Simulation summary

SCAN+rVV10 predicts that a substitutional Sn impurity at the vanadium site in A15 PdV3 (1-in-24 replacement) has a density of states within about 0.4 eV of the Fermi level of 1.121 states/eV per atom. As measured, Ga2S3 (Cc) has a volume of 21.34 Å³/atom (294 K, diffraction). HSE06+D3 gives Ga2S3 in Cmc2_1 a volume of 20.2 Å³ per atom. r²SCAN gives Ni substituting for Pt in Zr3Pt2AuAl3 in P31m (1 in 6) a substitution energy of 1.50 eV. HSE06 gives a substitutional Sc impurity at the Zr site (14-fold site) in FeSb2Zr6 in P31m (1-in-18 replacement) a substitution energy of 0.07 eV. HSE06+D3(BJ) gives HfO10Se2TiZr2 in Cm (remark: doubtful: it includes the strain energy of another functional's geometry) a formation energy of -2.36 eV per atom. HSE06 predicts that a substitutional As impurity at the Bi site (12-fold site) in Ba5Bi2O2 in P4/mmm (1-in-8 replacement) has a calculated widest gap near the Fermi level of 0.809 eV and a calculated gap between filled and empty levels of 0.809 eV. r²SCAN predicts that the (100) surface of CFe2Si2Zr2 in C2/m (4.0 Å slab) (remark: doubtful: it includes the strain energy of another functional's geometry) has a surface energy of 2.97 J/m². PET-OMAD-S (machine-learned potential) predicts that a neutral missing Ga atom (4-fold site) in Ga7Pt2Sc in I4/mmm (30-atom host supercell, chemical potentials taken from the elemental phases) has a formation energy of 1.07 eV. r²SCAN gives the (110) surface of GaMoTa2 in P4/mmm (4.7 Å slab) a density of states within about 0.2 eV of the Fermi level of 0.807 states/eV per atom. LAK gives the (0001) surface of Bi2Mg3 in R-3c (8.6 Å slab) (remark: doubtful: it includes the strain energy of another functional's geometry) a surface energy of 0.38 J/m². PBEsol gives AsGeNiZr in P4/nmm an elastic constant C33 of 210.9 GPa, an elastic constant C44 of 99.49 GPa, a Poisson's ratio (Hill average) of 0.254, a longitudinal speed of sound in a polycrystal of 5.691 km/s, a transverse speed of sound in a polycrystal of 3.267 km/s and an elastic Debye temperature of 431.4 K. PBEsol predicts that MoNb8Rh7 in Fmmm (near configuration) has a shortest distance between the two Mo atoms of 3.014 Å. r2SCAN+D3(BJ)-ATM gives a neutral O vacancy (site 8 of 8) in SrCa3Sn4O12 in Pm (40-atom cell) a calculated widest gap near the Fermi level of 1.688 eV and a calculated gap between filled and empty levels of 1.688 eV. HSE06 gives Cd2Nb2O7 in C2/m a median energy of the optical transitions of 8.922 eV. HSE06 gives the (11-20) surface of Al3AsGaP3 in P3m1 (3.9 Å slab) a mean distance to the nearest neighbour of 2.306 Å, a distance between the film's outermost nuclei of 2.562 Å and a shortest distance between two atoms of 2.287 Å. LDA gives a substitutional Co impurity at the Ni site in NiS6Ti3 in P-31c (1-in-4 replacement) (remark: doubtful: it includes the strain energy of another functional's geometry) a substitution energy of -0.22 eV. HSE06 gives the (110) surface of GaPSr in Pnma (7.7 Å slab) an ionization potential of 3.18 eV. mBEEF gives the (010) surface of NbPtAu in Cmcm (14.9 Å film) (remark: doubtful: it includes the strain energy of another functional's geometry) a surface energy of 2.54 J/m². PBEsol gives a substitutional Au impurity at the Si site in wurtzite CSi (1-in-36 replacement) (remark: doubtful: the moment doesn't fit the electron count, so bands are partly filled on this k-mesh) a net spin moment of the cell of 1.222 μB and a largest spin moment on one atom of 0.197 μB. SevenNet-l3i5 (machine-learned potential) predicts that AlGa2La4 in R-3m has a bulk modulus of 36 GPa. r2SCAN+rVV10 predicts that a sheet of CdCl2SSn in Cmcm (1 layer thick) has an electron affinity of 3.02 eV. HSE06 predicts that the (101) surface of Na4Se4Sn in P-42_1c (10.8 Å slab) has an electron affinity of 2.59 eV. When bulk Fe2O3 (R-3c) is measured, the band gap is 2.3 eV. HSE06 gives the (100) surface of Rh2O3(II)-type Fe2O3 in Pbcn (3.4 Å slab) (remark: doubtful) a calculated band gap of 1.05 eV. r²SCAN predicts that the (100) surface of InGa4P4Sb in Imm2 (4.0 Å film) has an electron affinity of 3.75 eV. N12 gives the (100) surface of Al3Zr2 in Fdd2 (11.9 Å slab) a density of states within about 0.2 eV of the Fermi level of 0.681 states/eV per atom. PET-OMat-S (machine-learned potential) gives C2Cr4La3LuSi4 in Amm2 a transverse speed of sound in a polycrystal of 3.037 km/s and an elastic Debye temperature of 381.5 K. SevenNet-0 (machine-learned potential) gives a neutral missing Cs atom in Cl6Cs2CuMn in I4/mmm (30-atom host supercell, chemical potentials taken from the elemental phases) a formation energy of 3.92 eV. As measured, bulk GaAs0.5Sb0.5 (alloy, F-43m) has a band gap of 0.81 eV. evGW0@r2SCAN predicts that the (110) surface of chalcopyrite-ordered AsGa2Sb (6.3 Å slab) has a calculated smallest direct gap of 1.532 eV. r²SCAN predicts that neutral B at an interstitial site in Ga5Mg in C2/m (36-site supercell, μ_Mg at the Mg-rich limit) has a formation energy of 1.27 eV. Experiment gives undoped Ge2In2O7 (C2/m) a band gap of 4.43 eV. optB88-vdW predicts that a substitutional Si impurity at the In site in cubic Ge2In2O7 (1-in-8 replacement) has a calculated widest gap near the Fermi level of 1.126 eV and a calculated gap between filled and empty levels of 0.000 eV. LAK predicts that Pb substituting for Bi (site 1 of 2) in Ca8Bi5S in I-4 (1 in 10) has a density of states within about 0.4 eV of the Fermi level of 0.342 states/eV per atom. PBEsol gives NbV4Ru in Amm2 a density of states within about 0.4 eV of the Fermi level of 0.995 states/eV per atom and an energy of mixing from Nb5Ru and V5Ru in the Cmmm structure of 39.00 meV/atom.